{"formula": "siderite (iron carbonate)", "xc": "HSE06+D3", "remark": "D3 may have made this false", "electronic permittivity": 3.21}
{"formula": "rutile MnF2", "sg": "P42/mnm", "measured": "electronic permittivity 2.25 (rutile, single crystal, along c, infrared reflectivity)", "xc": "PBE+U", "electronic permittivity": 2.41}
{"formula": "Ca3ZrSi2O9", "sg": "P21/c, monoclinic", "xc": "r2SCANh", "electronic permittivity": 3.01}
{"formula": "BaTm2ZnO5", "sg": "Pnma, orthorhombic", "xc": "revPBE", "electronic permittivity": 4.46}
{"formula": "Ba2TbNbO6", "sg": "I4/m, tetragonal", "xc": "r2SCANh", "electronic permittivity": 4.27}
{"formula": "BaGa2Si2O8", "sg": "C2/c, monoclinic", "xc": "B3LYP", "electronic permittivity": 2.59}
{"formula": "kyawthuite (bismuth antimonate)", "xc": "B3LYP", "electronic permittivity": 4.64}
{"formula": "cubic SrF2", "sg": "Fm-3m", "case": "on the r2SCAN structure", "measured": "electronic permittivity 2.07 (on a single crystal)", "xc": "DFT (PBEsol)", "remark": "on the structure from r²SCAN", "electronic permittivity": 2.27}
{"formula": "BaZnF4 (barium zinc fluoride)", "sg": "Cmc21, orthorhombic", "xc": "PBE0", "electronic permittivity": 2.29}
{"formula": "ilmenite-type magnesium titanate", "xc": "r2SCAN0", "electronic permittivity": 3.92}
{"formula": "tetragonal KN3", "sg": "I4/mcm", "measured": "electronic permittivity 2.3", "xc": "revPBE", "electronic permittivity": 2.32}
{"formula": "Li2B4O7 (LTB)", "sg": "I41cd, tetragonal", "xc": "hybrid DFT (HSE06)", "electronic permittivity": 2.41}
{"formula": "alpha-germanium monosulfide", "measured": "electronic permittivity 14.8 (along c)", "xc": "BLYP", "remark": "it relaxed far from the starting structure", "electronic permittivity": 3.56}
{"formula": "BaY2ZnO5", "sg": "Pnma, orthorhombic", "xc": "HSE06+D3", "electronic permittivity": 3.97}
{"formula": "Mg2Si", "sg": "Fm-3m", "measured": "electronic permittivity 13.3 (300 K, quoted from Madelung's handbook)", "xc": "HSEsol", "electronic permittivity": 12.9}
{"formula": "ErFeO3 orthoferrite", "case": "geometry optimized at the r²SCAN-D4 level", "xc": "hybrid DFT (HSE06)", "remark": "on the structure from r²SCAN+D4", "electronic permittivity": 4.96}
{"formula": "Sr2CuO2Cl2 (strontium copper oxychloride)", "sg": "I4/mmm, tetragonal", "measured": "electronic permittivity 3.8 (quoted experimental value)", "xc": "hybrid DFT (HSE06)", "electronic permittivity": 3.70}
{"formula": "BaSi2O5", "sg": "Pnma", "xc": "HSEsol", "electronic permittivity": 2.59}
{"formula": "hübnerite (manganese tungstate)", "measured": "electronic permittivity 5.48 (monoclinic wolframite-type, single crystal, along b, 10 K, polarized infrared reflectivity)", "xc": "PBE+D3", "remark": "D3 may have made this false", "electronic permittivity": 8.52}
{"formula": "SmPO4", "sg": "P21/c", "xc": "BLYP", "electronic permittivity": 3.41}
{"formula": "SrGa2S4", "sg": "Fddd", "xc": "PBE0", "electronic permittivity": 4.64}
{"formula": "stibnite Sb2S3", "sg": "Pnma", "case": "on the r2SCAN+D4 structure", "measured": "electronic permittivity 7.2 (orthorhombic, in the basal plane)", "xc": "DFT (r2SCAN)", "electronic permittivity": 10.9}
{"formula": "YAG (Y3Al5O12)", "sg": "Ia-3d", "measured": "electronic permittivity 3.5 (garnet)", "xc": "r2SCAN+D3", "electronic permittivity": 3.40}
{"formula": "calcite calcium carbonate", "measured": "electronic permittivity 2.182 (calcite, along c, extrapolated from visible refractive index, refractive index dispersion)", "xc": "DFT (PBEsol)", "electronic permittivity": 2.80}